Simulation summary

| Crystal | Symmetry | System | Theory | Result | experimental value |
|---|---|---|---|---|---|
| NbO4V | Imm2 | (100) surface plane, film thickness 5.9 Å | GGA-PBEsol | D(E) averaged from about 0.2 eV below to about 0.2 eV above EF 0.368 states/eV per atom; spin polarisation near the Fermi level 89.50 %; largest local magnetic moment (spin contribution) 1.151 μ_B | - |
| BiSb3Te6 | Pm | - | PET-OMat-S+D3(BJ) (machine-learned potential) | G_Hill 15.99 GPa; polycrystalline Young's modulus (Hill) 40.74 GPa; isotropic Poisson ratio (VRH) 0.274 | BiSb3Te6 (alloy, R-3m): shear modulus = 20 GPa (ultrasonic pulse-echo), Young's modulus = 52 GPa (ultrasonic pulse-echo); Bi0.5Sb1.5Te3 (alloy, R-3m): Poisson's ratio = 0.28 (polycrystal, melt spun, plasma activated sintered) |
| β-N4Si3 | - | (0001) surface plane, film thickness 5.9 Å | HSE06@PBE | electron affinity χ 3.4 eV | N4Si3 (amorphous): electron affinity = 2.1 eV |
| 8H-SZn | P6_3mc | Se incorporated on the S sublattice (Se_S) (site 4 of 4), 1 out of 24 | GGA-PBEsol | calculated maximum bandgap in the neighbourhood of the Fermi energy 2.025 eV; calculated highest occupied to lowest unoccupied eigenvalue gap 2.025 eV | undoped SZn (8H, P63mc): band gap = 3.83 eV |
| Ag2O4SiZn | Pc | - | r²SCAN | a-axis length 5.469 Å; unit cell dimension b 5.465 Å; c-axis lattice parameter 8.777 Å; volumetric mass density 5.955 g/cm³; average nearest-neighbour interatomic distance 1.848 Å; cell angle beta (conventional cell) 127.5 degrees | a = 5.42 Å (powder X-ray diffraction, on the paper's own axes) |
| ε-FeSi-type NiSi | - | (001) surface plane, film thickness 8.9 Å | GGA-PBE | work function Φ 4.7 eV | NiSi (Pnma): work function = 4.84 eV |
| Ni3Sn4 | C2/m | (001) surface, 10.0 Å film | GGA-PBEsol | surface formation energy 1.1 J/m2 | - |
| Cs2O | R-3m | (11-20) surface plane, film thickness 8.5 Å | HSE06@PBE | electron affinity χ 1.3 eV | Cs2O (R-3m): electron affinity = 0.6 eV (approximate) |
| CGeSi2 | P3m1 | (11-20) surface plane, film thickness 5.2 Å | GGA-PBE | surface formation energy 0.5 J/m2 | - |
| N2NbTa | Pmm2 | neutral antisite Nb on the Ta sublattice (Nb_Ta) (site 1 of 2), relative to the pure elements, supercell of 24 atoms | GGA-PBEsol | ΔEf 0.0 eV | - |
| CaAu5 | F-43m | neutral O interstitial, 24-atom cell, Ca-rich | GGA-PBEsol | ΔEf -0.3 eV | - |
| Co3Cu2 | Immm | - | r²SCAN | calculated electronic band gap 0.0 eV | - |